{"compound": "TaAlO4", "space_group": "#115", "method": "PET-OMat-S (machine-learned potential)", "volume [Å³ per atom]": 10.1, "observed": "TaAlO4 (C2/m): volume 11.73 Å³/atom (diffraction)"}
{"compound": "InAgSi", "space_group": "#107", "method": "PET-OMat-S (machine-learned potential)", "volume [Å³ per atom]": 19.8}